Task: estimate the GFN1-xTB (tight binding) result for rhombohedral AlGa₃O₆ (No. 146) ((0001) biaxial strain, ε = -1.5%).
Answer: mean atomic volume 10 Å^3/atom

Task: estimate the MACE-MPA-0 (machine-learned potential) result for orthorhombic Ti₂CrSi₆ (No. 21).
Answer: ΔH_f -0.5 eV atom⁻¹

Task: estimate the MS2 result for orthorhombic Cu₅NiSn₂ (No. 38) ((010) biaxial strain, ε = -3%).
Answer: N(E) within ~0.2 eV of E_F 0.383 states/eV per atom

Q: What does DFT-PBE give for monoclinic InAlO₃ (No. 12) (at p = 4 GPa)?
A: The CBM effective mass is 0.29 m₀.

Experimentally, ZnSiN2 (Pna21) has a = 5.246, b = 6.28, c = 5.022 Å (powder XRD, on the paper's own axes).
Q: What does DFT-PBEsol give for orthorhombic ZnSiN₂?
A: The theoretical density is 4.918 g/cm3, the average nearest-neighbour interatomic distance is 1.814 Å, the a-axis length is 5.237 Å, the b-axis lattice constant is 6.235 Å, the cell length c is 5.024 Å and the mean distance between the zinc site and the 4 closest atoms is 2.033 Å.

Task: estimate the DFT (LDA) result for monoclinic Pb₄SSeTe₂ (No. 12).
Answer: a-axis length 14.44 Å, b-axis lattice constant 4.363 Å, cell length c 7.557 Å, theoretical density 8.467 g/cm3, average nearest-neighbour interatomic distance 3.023 Å and angle β between the conventional lattice vectors a and c 100.0 °

Task: estimate the DFT-PBE result for trigonal Be₂Zn₂S₃Se (No. 156).
Answer: ΔH_f -0.8 eV atom⁻¹

In the lab, AlN (P63mc) at ambient pressure shows a volume of 10.43 Å³/atom (diffraction).
Task: estimate the DFT-PBE result for cubic AlN (No. 216) (at p = 3 GPa).
Answer: mean atomic volume 11 Å^3/atom

Task: estimate the DFT-PBE result for rhombohedral TiVO₃ (No. 148) (remark: not the ground state).
Answer: net magnetization 0.3 Bohr magnetons per atom

Q: What does DFT-PBEsol give for monoclinic PbGe₅ (No. 4) ((001) biaxial strain, ε = -2%)?
A: The mean atomic volume is 22 Å^3/atom.

In experiments on unstrained CoPd (phase not stated), the ordered moment is 1.97 μB (for Co, neutron diffraction).
Task: estimate the DFT-PBEsol result for CoPd (R-3m) (-1.5% biaxial strain in the (10-10) plane).
Answer: N(E) within ~0.2 eV of E_F 1.086 states/eV per atom, average band velocity magnitude at E_F 3.567 10⁵ m/s, spin polarisation of the electronic states near the Fermi level -74.55 %, maximum site-projected spin moment 1.968 Bohr magnetons, strain energy 6.881 meV/atom and mean in-plane normal stress in the tension-positive convention -5.872 GPa

Task: estimate the MACE-MPA-0+D3(BJ) (machine-learned potential) result for monoclinic MgCd₂HgSe₄ (No. 8).
Answer: mean atomic volume 28 Å^3/atom

Measurements on BP (cubic, F-43m) find a density of 2.97 g/cm³.
Task: estimate the PBE+D3(BJ) result for wurtzite BP (No. 186).
Answer: a-axis length 3.170 Å, cell length c 5.259 Å, theoretical density 3.031 g/cm3, average nearest-neighbour interatomic distance 1.947 Å and closest interatomic contact involving boron 1.947 Å

Task: estimate the DFT-PBEsol result for orthorhombic Ba₂SrTi₃O₉ (No. 38) ((001) biaxial strain, ε = -2.4%).
Answer: mean atomic volume 12 Å^3/atom

Q: What does GFN1-xTB (tight binding) give for hexagonal SnGe (No. 186)?
A: The Hill shear modulus is 23.17 GPa, the VRH-averaged elastic modulus E is 62.13 GPa, the relative total energy (P3m1 phase taken as zero) is -32.59 meV/atom, the ν (Hill average) is 0.341, the empirical Vickers hardness estimate is 3.499 GPa and the longitudinal sound speed in the polycrystalline material is 4.133 km/s.

Q: What does DFT-PBEsol give for monoclinic Sc₂Au₂O₃Se₃ (No. 5) (+1% strain applied along the [100] axis)?
A: The a-axis length is 12.21 Å, the b-axis lattice constant is 3.937 Å, the cell length c is 8.917 Å, the theoretical density is 7.257 g/cm3, the average nearest-neighbour interatomic distance is 2.135 Å and the shortest center-to-vertex distance in the Sc coordination polyhedron is 1.948 Å.

Task: estimate the rev-vdW-DF2 result for HfSSe (C2/m).
Answer: calculated band-gap energy 0.7 eV

Q: What does vdW-DF-C09 give for tetragonal SnGeSi₁₄ (No. 111) (remark: doubtful: the gap is so narrow that the bands may be inverted)?
A: The reciprocal of the direction-averaged inverse hole effective mass is 0.218 m₀.

Q: What does optB86b-vdW give for tetragonal Nb₄VN₅ (No. 139) ((100) biaxial strain, ε = +3%)?
A: The N(E) within ~0.2 eV of E_F is 0.546 states/eV per atom, the spin polarisation of the electronic states near the Fermi level is 19.48 % and the maximum site-projected spin moment is 1.263 Bohr magnetons.

Q: What does DFT-PBE give for HfVWN3 (P3m1) (at 4.5 GPa) (remark: doubtful: the cell's symmetry or starting geometry may have kept it from a lower structure)?
A: The N(E) within ~0.2 eV of E_F is 0.531 states/eV per atom.

Q: What does DFT-HSE06 give for Pb2SbVO6 (Amm2) (+2% uniaxial strain along [010])?
A: The calculated band-gap energy is 0.0 eV.

Q: What does PET-OMat-S (machine-learned potential) give for cubic HfZr₂In (No. 225)?
A: The elastic stiffness c11 is 90.56 GPa, the elastic stiffness c12 is 96.34 GPa and the elastic stiffness c44 is 51.01 GPa.

Q: What does DFT-PBE give for Pb3Cu3Sb2WO14 (P321)?
A: The theoretical density is 6.777 g/cm3, the average nearest-neighbour interatomic distance is 1.978 Å, the a-axis length is 8.721 Å, the cell length c is 5.445 Å and the mean distance between the copper site and the 4 closest atoms is 1.981 Å.

Task: estimate the DFT-r2SCAN result for monoclinic GeSn₃S₅Se₃ (No. 6).
Answer: reciprocal of the direction-averaged inverse hole effective mass 0.659 m₀